DFT-PBE run on MgZn2O3(11-20) [P3m1], 6.4 Å film finished: electron affinity = 3.77 eV
hybrid DFT (HSE06) run on CrOBr, 2D sheet finished: ionization potential = 6.95 eV
DFT (LDA) run on TlSe(101) [I4/mcm], 5.2 Å film finished: mean distance to the nearest neighbour = 2.725 Å, distance between the film's outermost nuclei = 3.933 Å, shortest distance between two atoms = 2.596 Å
DFT-PBE run on Ti2FeCo [P4/mmm] finished: density = 6.672 g/cm³, mean distance to the nearest neighbour = 2.572 Å, mean distance from Fe to its 8 nearest neighbours = 2.572 Å, mean distance from Co to its 8 nearest neighbours = 2.572 Å
DFT-PBEsol run on Al6SbAs5(10-10) [P31m], 6.1 Å film finished: surface energy = 0.74 J/m²
DFT-PBEsol run on SrCaSi(001) [Pnma], 9.0 Å film finished: electron affinity = 2.23 eV
DFT-PBEsol run on ordered CrI0.5Br2.5, 2D sheet (remark: doubtful: the cell and its end members may not have kept one structure) finished: energy of mixing from CrI3 and CrBr3 as such sheets = 4.133 meV/atom
DFT (LDA) run on K [Im-3m], (110) surface, 11.1 Å film finished: density of states within about 0.2 eV of the Fermi level = 0.809 states/eV per atom
HSE06@PBE run on SnSSe [C2/m], 2D sheet, 2 layers finished: calculated smallest direct gap = 1.509 eV
DFT (LDA) run on CuPt-ordered Ga0.5Al0.5As(11-20), 4.1 Å film (remark: doubtful: it includes the strain energy of another functional's geometry) finished: surface energy = 0.69 J/m²
DFT-PBEsol run on InAs [I-4m2], Cd-for-In substitution, under -3% of biaxial strain in the (001) plane, 6.25% Cd finished: lattice constant a = 4.175 Å, lattice constant c = 6.279 Å, mean distance from the doped site to its 4 nearest neighbours = 2.590 Å, change in volume per atom = -0.146 %
WC run on ordered Zr0.5Ti0.5O2(001) [P2/c], 10.2 Å film finished: calculated band gap = 2.32 eV [measured: bulk Zr0.5Ti0.5O2 (alloy, Pbcn): band gap = 3.65 eV (diffuse reflectance at room temperature)]
DFT-PBE run on ReFe3 [P63/mmc], Mo-for-Re substitution, 1 in 6 (remark: doubtful) finished: net spin moment of the cell = 0.724 μB
DFT-PBEsol run on CdZnGeO4 [Pmc21] finished: formation energy = -1.47 eV per atom
PET-OMat-S (machine-learned potential) run on Si3GeSn2 [Imm2] (remark: without LO-TO splitting) finished: highest zone-center phonon frequency = 425 cm⁻¹
EAM (force field) run on PdAu2 [Cmcm] finished: volume = 16.2 Å³ per atom
PET-OMat-S (machine-learned potential) run on SnSi3C4 [P-43m] finished: bulk modulus = 180 GPa
BLYP run on NiAs-type CrSe(10-10), 13.1 Å film (remark: not the ground state) finished: density of states within about 0.2 eV of the Fermi level = 0.424 states/eV per atom, spin polarisation near the Fermi level = 51.22 %, largest spin moment on one atom = 4.036 μB
revTPSS run on matlockite-type BiOCl, 2D sheet, 2 layers finished: electron affinity = 4.80 eV
SevenNet-0 (machine-learned potential) run on CoCu2S4 [Imma] finished: transverse speed of sound in a polycrystal = 2.300 km/s, elastic Debye temperature = 306.8 K
DFT-PBE run on ZnSnN2(100) [Pca21], 8.9 Å film finished: mean distance to the nearest neighbour = 2.000 Å, distance between the film's outermost nuclei = 6.881 Å, shortest distance between two atoms = 1.905 Å
DFT-PBEsol run on willemite-II Si3N4, Al-for-Si substitution, 16.7% Al (remark: doubtful) finished: net spin moment of the cell = 0.228 μB, largest spin moment on one atom = 0.022 μB
WC run on rhombohedral FeF3, Cl-for-F substitution, 1 in 24 (remark: not the ground state) finished: calculated gap between filled and empty levels = 0.000 eV
optB86b-vdW run on TiGe2 [Immm] finished: density of states within about 0.2 eV of the Fermi level = 0.560 states/eV per atom, mean Fermi velocity = 5.502 10⁵ m/s